Simulation summary

tetragonal HfTiO4 (I41md, #109), no spin by r2SCAN => V/N 11.5 Å³ per atom
cubic GdO (Fm-3m, #225) by r2SCAN => V/N 14.5 Å³ per atom
cubic VMn (Pm-3m, #221), no spin by r2SCAN => V/N 11.6 Å³ per atom [lab value: VMn (Pm-3m): volume = 12.19 Å³/atom (diffraction)]
hexagonal Mg2Nb3VN6 (P63/mcm, #193) by r2SCAN => V/N 10.0 Å³ per atom
orthorhombic NdRu2O5 (Pnma, #62) by r2SCAN => V/N 11.5 Å³ per atom
monoclinic VCrGe2 (P21/c, #14) by r2SCAN => V/N 15.4 Å³ per atom
C13H2 (P-1) by r2SCAN+rVV10 => V/N 8.8 Å³ per atom
hexagonal Ti2SnO6 (P63/mcm, #193) by r2SCAN+rVV10 => V/N 10.9 Å³ per atom
triclinic Sc2TaS5 (P-1, #2) by r2SCAN+rVV10 => V/N 21.0 Å³ per atom
hexagonal Fe4N (P63/mmc, #194) by r2SCAN => V/N 11.1 Å³ per atom [lab value: Fe4N (P-43m): volume = 10.89 Å³/atom (diffraction)]
trigonal Mg7B (P-3m1, #164) by r2SCAN => V/N 19.9 Å³ per atom
trigonal AlVO4 (P3121, #152) by HSE06 => V/N 16.8 Å³ per atom
PtOF2 (Cmmm) by r2SCAN+rVV10 => V/N 14.9 Å³ per atom
rhombohedral Tl2Bi2Te (R-3m, #166) by r2SCAN => V/N 36.8 Å³ per atom
TiCu3Si3 (Amm2) by r2SCAN => V/N 12.7 Å³ per atom
hexagonal ScZn2Ge3 (P6/mmm, #191) by r2SCAN => V/N 17.4 Å³ per atom
monoclinic VZnC (P21/m, #11) by r2SCAN => V/N 10.9 Å³ per atom
orthorhombic Th2OsH3O2 (Immm, #71) by r2SCAN+rVV10 => V/N 12.2 Å³ per atom
cubic Nb3Fe2CoC (Fd-3m, #227) by r2SCAN => V/N 13.6 Å³ per atom
tetragonal TiFe4Be8 (I4/mmm, #139) by r2SCAN => V/N 9.5 Å³ per atom
rhombohedral Ta2AsTe2 (R-3m, #166) by PBEsol => V/N 23.7 Å³ per atom
triclinic Sr3CoNbN4 (P-1, #2) by r2SCAN => V/N 18.1 Å³ per atom
cubic Ti7Ge (Fm-3m, #225) by r2SCAN => V/N 16.6 Å³ per atom
triclinic Ag3NiNbO5 (P1, #1) by r2SCAN+U => V/N 13.4 Å³ per atom